| Crystal | Space group | Case | Theory | Calculated band gap [eV] | expt. |
|---|---|---|---|---|---|
| CuIn$_2$S$_4$ | I$\bar{4}$ | - | HSE | 0.38 | - |
| LaO(O$_2$) | Cmcm | - | GW (G0W0@r2SCAN) | 1.58 | - |
| chalcopyrite CuGaS2 | I-42d | on the r2SCAN structure | G0W0@r2SCAN | 2.16 | band gap = 2.43 eV (chalcopyrite, 300 K) |
| SnTe$_{0.75}$S$_{0.25}$ | Pnma | random-alloy phase | HSE | 0.76 | - |
| Ag6MgF8 | R-3 | - | GW (G0W0@r2SCAN) | 3.18 | - |
| BaCuF$_6$ | R$\bar{3}$m | - | HSE | 1.11 | - |
| BaAgAs | P6$_3$/mmc | - | GW (G0W0@r2SCAN) | 0.71 | - |
| AuTeI | P2$_1$/c | r2SCAN+rVV10 optimized structure | r2SCAN+DMFT at 600 K, paramagnetic | 1.10 | optical gap = 0.9 eV (approximate value, spectral reflectance) |
| Rb2KNp2O7 | P21 | - | r²SCAN | 0.94 | - |
| K$_3$Fe$_2$H$_9$ | P6$_3$/mmc | - | HSE | 2.92 | - |
| CsTeF$_6$ | R$\bar{3}$m | - | HSE | 1.61 | - |
| β-LaSc3(BO3)4 | R32 | - | GW (G0W0@r2SCAN) | 7.49 | - |
| SrPt$_4$As$_6$ | C2/c | - | GW (G0W0@HSE06) | 0.45 | - |
| Cu$_2$ZnSiSe$_2$S$_2$ | Fmm2 | - | GW (G0W0@r2SCAN) | 2.07 | - |
| SrCuF$_6$ | R$\bar{3}$m | - | HSE | 0.63 | - |
| La$_4$Ti$_3$O$_{12}$ | R$\bar{3}$ | - | GW (G0W0@r2SCAN) | 4.68 | band gap = 3.9 eV (powder, diffuse reflectance) |
| KCu$_4$AsS$_4$ | P2$_1$ | at the r²SCAN equilibrium geometry | G0W0@PBE | 2.21 | - |
| BiVO$_2$(SeO$_3$)$_2$ | P2$_1$/c | at the r²SCAN equilibrium geometry | G0W0@r2SCAN | 4.01 | - |
| Y$_4$N$_2$S | C2/m | - | r²SCAN | 0.00 | - |
| Zr2Pd2InBi | I-42d | - | GW (G0W0@r2SCAN) | 0.52 | - |
| Li$_2$ZnNpF$_8$ | Cmmm | - | HSE | 4.12 | - |
| RbBaFeH6 | F-43m | - | HSE | 3.28 | - |
| CsPdF$_6$ | R$\bar{3}$m | - | HSE | 1.29 | - |
| FeV$_2$O$_4$ | Fd$\bar{3}$m | - | r2SCANh | 1.17 | - |